thorium tin oxide (Th₃Sn₂O₈) (I4/mmm, no. 139) was studied in r2SCAN+rVV10, where its calculated band gap E_g equals 2.24 eV.

Within r2SCAN+rVV10, the (100) facet of lithium magnesium palladium antimonide (LiMgPdSb) (F4̄3m, no. 216) is found to have an E_surf of 0.78 J/m2.

barium rhodium germanide (BaRh₂Ge₂) (I4/mmm, no. 139) was studied in DFT (r2SCAN), where its net spin moment equals 0.00 μB/atom.

Within HSE (33% exchange) defect energies with mass action, phosphorus-doped ZnTe with a dopant concentration of 10^17.05 cm⁻³, annealed at 400 °C after growth at 900 °C, an anion share of 0.4 and a hydrogen partial pressure of 10^0 bar (remark: an upper limit) is found to have a log10 of the compensating charge concentration in cm⁻³ of 12.

a (100)-oriented antiperovskite BInSc₃ surface (Pm3̄m, no. 221) was studied in r2SCAN+rVV10, where its E_surf equals 1.38 J/m2.

lead copper tantalum sulfide (PbCuTaS₄) (I4̄, no. 82) was studied in r2SCAN+rVV10, where its net spin moment equals 0.00 μB/atom.

Within DFT (r2SCAN), a (100)-oriented intermetallic Y₂Co surface (I4/mcm, no. 140) is found to have an E_surf of 0.92 J/m2.

4H-Ag was studied in DFT (r2SCAN), where its calculated band gap E_g equals 0.00 eV. Experiment gives Ag (Fm-3m) a band gap of 0 eV (a metal, no gap).

Within r2SCAN+rVV10, chalcopyrite AgAlSe₂ is found to have a formation enthalpy of -0.71 eV/atom.

Within r2SCAN+rVV10, Cs2Ag3TeBr3 (Pmm2) is found to have a ρ of 5.39 g/cc, an E_hull (compound itself excluded from the hull) of 77 meV per atom and a cohesive energy (E_coh) of 2.97 eV/atom.

Within DFT (r2SCAN), intermetallic Nb₅Ga₃ (I4/mcm, no. 140) is found to have a ρ of 8.32 g/cc, an E_hull (compound itself excluded from the hull) of 10 meV per atom, a cohesive energy (E_coh) of 5.50 eV/atom and a density of states at the Fermi energy of 0.52 per eV per atom.

calcium gold arsenide (CaAuAs) (P6₃/mmc, no. 194) was studied in r2SCAN+rVV10, where its formation enthalpy equals -0.98 eV/atom.

Within DFT (r2SCAN), actinium gallium oxide (AcGaO₃) (R3̄c, no. 167) (no spin) is found to have a ρ of 9.30 g/cc and a cohesive energy (E_coh) of 5.94 eV/atom.

Within HSE (33% exact exchange) defect energies in mass action, GaP doped to 10^17.3 cm⁻³ with beryllium and grown at 750 °C with the anion chemical potential a fraction 0.45 of the way from the anion-poor to the anion-rich limit (remark: an upper limit) is found to have a log10 of the compensating charge concentration in cm⁻³ of 12.

Within DFT-PBEsol, Cu/Co₁/Ni₃/Co₁/Rh₁/Zn₂ (ε = +2%) is found to have a strain energy E_strain of the magnet/cap stack of 1.19 J/m2.

Within r2SCAN+rVV10, CaBeSi (P4/nmm) is found to have a ρ of 2.37 g/cc, an E_hull (compound itself excluded from the hull) of 76 meV per atom, a cohesive energy (E_coh) of 4.00 eV/atom and a density of states at the Fermi energy of 0.10 per eV per atom.

Within r2SCAN+rVV10, a (001)-oriented AsSiTa surface (P4/nmm, no. 129) is found to have an E_surf of 1.20 J/m2.

ClSY (R3̄m, no. 166) was studied in DFT (r2SCAN), where its net spin moment equals 0.00 μB/atom.

Hf₂NSb₂ (P3̄m1, no. 164) was studied in DFT (r2SCAN), where its formation enthalpy equals -0.89 eV/atom.

lutetium scandium vanadium oxide (Lu₃ScV₄O₁₆) (P4̄m2, no. 115) was studied in DFT (r2SCAN), where its mean atomic volume equals 12.5 Å^3/atom.

intermetallic Cu₆ZnGa (Fm3̄m, no. 225) was studied in DFT (r2SCAN), where its ρ equals 8.93 g/cc, its E_hull (compound itself excluded from the hull) equals 2 meV per atom, its cohesive energy (E_coh) equals 3.54 eV/atom and its density of states at the Fermi energy equals 0.32 per eV per atom.

Within DFT (r2SCAN), intermetallic EuCo₂Al₉ (P6/mmm, no. 191) is found to have a maximum on-site magnetic moment of 6.92 Bohr magnetons, a magnetization of 0.40 T, an absolute spin polarisation at the Fermi level of 23 % and a min(E_non-FM) − E_FM of 0.0 meV per magnetic atom.

NbRuAs (Ima2) was studied in DFT (r2SCAN), where its net spin moment equals 0.03 μB/atom.

Within HSE06+D3, AsNaO₄Zn (P6₃, no. 173) is found to have a mean atomic volume of 13.6 Å^3/atom.